Calculated properties

## strontium gallate (SrGa2O4) (space group #227)
DFT-r2SCAN results
atomic volume: 12.6 Å3/atom
experiment: SrGa2O4 (P21/c): volume = 14.42 Å³/atom (diffraction)